CsNdSe2 in No. 166 by HSE => volume 34.8 Å³ per atom
W2MoSi2C5 in No. 156 by HSE12 => volume 11.6 Å³ per atom
Nb5VMo2 in No. 5 by PET-OMAD-S (machine-learned potential) => volume 16.4 Å³ per atom
TaNbSi2C4 in No. 156, ε_biax = -1.5% in the (10-10) plane by TM => volume 11.9 Å³ per atom
Si7C in No. 121, 5 GPa by GFN1-xTB (tight binding) => volume 18.0 Å³ per atom
orthorhombic SiS2 by optB88-vdW => volume 24.4 Å³ per atom [measured: volume 24.96 Å³/atom (diffraction)]
Bi6WO12 in No. 148 by SevenNet-0 (machine-learned potential) => volume 15.8 Å³ per atom
Pd2NiSn in No. 123 by GGA-PBEsol => volume 14.7 Å³ per atom
RbFeS2 in No. 15 by GAM => volume 28.1 Å³ per atom
Hf5Pd3 in P4/mmm by SevenNet-0 (machine-learned potential) => volume 19.3 Å³ per atom
HfZrTa2N4 in No. 25 by MACE-MPA-0 (machine-learned potential) => volume 11.2 Å³ per atom
delafossite YCuO2 in R-3m by GGA-PBEsol => volume 15.1 Å³ per atom